| formula | symmetry | case | theory | largest spin moment on one atom [μB] | energy relative to the unstrained cell [meV/atom] | mean in-plane stress, positive in tension [GPa] | measured |
|---|---|---|---|---|---|---|---|
| CrI2 | P21 | +4.5% biaxial strain in the (010) plane | PBE+D3(BJ) | 3.650 | 19.09 | 2.079 | unstrained CrI2 (Cmc21): ordered moment = 2.95 μB (for Cr, 8 K, time-of-flight neutron powder diffraction) |